Calculated properties

A 2D sheet of BiSbTe3 (R3m, #160) (2 layers thick) was studied in PBE+D3(BJ), where its cleavage energy equals 0.47 J/m².
Within SevenNet-l3i5 (machine-learned potential), the (100) surface of Ni2Pt (Immm, #71) (5.3 Å thick) is found to have a surface energy of 2.42 J/m².
A 2D sheet of tetragonal BiClO (3 layers thick) was studied in PBEsol+D3(BJ), where its computed band gap equals 2.52 eV. As measured, bulk BiClO (P4/nmm) has a band gap of 3.22 eV.
Within PET-OMAD-S (machine-learned potential), the (11-20) surface of AlAs3GaIn (P3m1, #156) (4.1 Å thick) is found to have a surface energy of 0.54 J/m².
Within PET-OMat-S (machine-learned potential), CoNiSi (Pnma, #62) is found to have a volume of 10.8 Å³ per atom.
Al5As4GaSb2 (Cm, #8) was studied in PET-OMat-S (machine-learned potential), where its longitudinal speed of sound in a polycrystal equals 5.130 km/s, its transverse speed of sound in a polycrystal equals 2.960 km/s and its elastic Debye temperature equals 331.9 K.
ordered GaAs0.2Sb0.8 (Cm, #8) was studied in PBEsol, where its shortest distance between two atoms equals 2.466 Å.
A neutral Ga-on-Sc antisite in ScGaAl2O6 (R3) (40-atom cell, from the pure elements) was studied in revPBE (remark: doubtful: it includes the strain energy of another functional's geometry), where its defect formation energy equals 3.93 eV.
The (110) surface of Ba2CaMoO6 (Fm-3m) (8.8 Å film) was studied in PW91, where its computed band gap equals 1.86 eV.
A N-on-O substitution (NO) in GeHfO4 (I4_1/a, #88) (1 of 16 replaced) was studied in PBE, where its net spin moment of the cell equals 1 μB and its largest spin moment on one atom equals 0.756 μB.
Within r2SCAN, Nb substituting for Sn (next to 3 S and 3 Se) in Sn4S5Se3 (R3m) (1 in 8) is found to have a net spin moment of the cell of 0.999 μB and a largest spin moment on one atom of 0.594 μB.
The (10-10) surface of V3CN2 (P-3m1) (7.6 Å film) was studied in PBE, where its mean distance to the nearest neighbour equals 1.913 Å, its distance between the film's outermost nuclei equals 6.638 Å and its shortest distance between two atoms equals 1.805 Å.
Within r²SCAN+D3(BJ), the (100) surface of O3SSc4Se2 (C2, #5) (8.8 Å thick) (remark: doubtful: the cells may differ in a second way, such as a distortion that only some of them made, so their differences needn't come from the stated change) is found to have an electron affinity of 4.36 eV.
As substituting for S (next to 3 Mo) in TaMoS2Te2 (P3m1) (1 in 8) was studied in r²SCAN+rVV10 (remark: doubtful: it includes the strain energy of another functional's geometry), where its substitution energy equals 1.52 eV.
Within r2SCAN, a neutral vacant Pt site (VPt) (next to 2 S and 4 Se) in Pt3S2Se6Ta (Pm, #6) (36-atom cell, μ_i = μ_i(pure element)) (remark: doubtful: it includes the strain energy of another functional's geometry) is found to have a defect formation energy of 3.19 eV.
Within LDA, the (010) surface of monoclinic O2Zr (P2_1/c, #14) (7.9 Å thick) is found to have a computed band gap of 2.20 eV. When bulk O2Zr (P21/c) is measured, the band gap is 5.5 eV.
The (001) surface of β-BFe (8.0 Å thick) was studied in PBE, where its density of states within about 0.2 eV of the Fermi level equals 0.641 states/eV per atom, its spin polarisation near the Fermi level equals -32.21 % and its largest spin moment on one atom equals 2.076 μB.
Ga2AlN3 (P3m1) was studied in HSE06@PBE, where its computed widest gap near the Fermi level equals 3.704 eV and its computed gap between filled and empty levels equals 3.704 eV. Experimentally, Ga2AlN3 (alloy, P63mc) has a band gap of 4.09 eV (film, photoluminescence peak).
Within r²SCAN+rVV10, the (110) surface of AlAs (10.1 Å thick) is found to have a computed smallest direct gap of 1.577 eV. As measured, bulk AlAs (F-43m) has a smallest direct gap of 3.0 eV (298 K).
The (010) surface of HfO2 (Pca2_1, #29) (15.0 Å thick) was studied in PBEsol, where its electron affinity equals 3.42 eV. As measured, HfO2 (phase not stated) has an electron affinity of 2.5 eV.
C3Ta2Zr (P-3m1, #164) was studied in PBEsol, where its density of states within about 0.4 eV of the Fermi level equals 0.291 states/eV per atom.
Within LDA, Ba2O6SnTi (Fm-3m, #225) is found to have a volume of 13.0 Å³ per atom.
Within r2SCAN, the (11-20) surface of ordered GaP0.2As0.8 (R3m, #160) (8.1 Å thick) (remark: doubtful: it includes the strain energy of another functional's geometry) is found to have a surface energy of 0.72 J/m².
Within PBE, the (11-20) surface of ordered Ga0.2Al0.8P (R3m, #160) (7.8 Å thick) is found to have an ionization potential of 5.69 eV.
An Ag-on-Co substitution (AgCo) in CoO2Pt (R-3m, #166) (1 of 7 replaced) was studied in PBEsol, where its lattice constant a equals 2.848 Å, its lattice constant c equals 17.87 Å, its mean distance from the doped site to its 6 nearest neighbours equals 2.104 Å and its change in volume per atom equals 3.704 %.
ordered AgAl0.5Ga0.5Se2 (I-4, #82) was studied in HSE06@PBE, where its computed widest gap near the Fermi level equals 1.690 eV and its computed gap between filled and empty levels equals 1.690 eV.
CGeSi2 (Cm, #8) was studied in PBEsol, where its computed band gap equals 0.00 eV.
The (110) surface of CuMnZn2 (P4/mmm, #123) (7.7 Å thick) was studied in SevenNet-l3i5 (machine-learned potential), where its surface energy equals 1.21 J/m².
A Zn-on-Li substitution (ZnLi) in CuAu-type BiLi (dopant: Zn, 12.5%) was studied in rev-vdW-DF2 (remark: doubtful: differences from other cells or methods may come from unequal k-meshes, smearings or other settings), where its density of states within about 0.4 eV of the Fermi level equals 0.360 states/eV per atom.
Within vdW-DF-cx, the (110) surface of ZrPdSn (F-43m) (4.5 Å film) is found to have an ionization potential of 4.10 eV.
The (11-20) surface of CdHgS2 (R3m) (4.2 Å film) was studied in PBEsol (remark: doubtful: it includes the strain energy of another functional's geometry), where its surface energy equals 0.26 J/m².
Within PBEsol, B4P2AsBi (Pmm2) is found to have a volume of 13.9 Å³ per atom.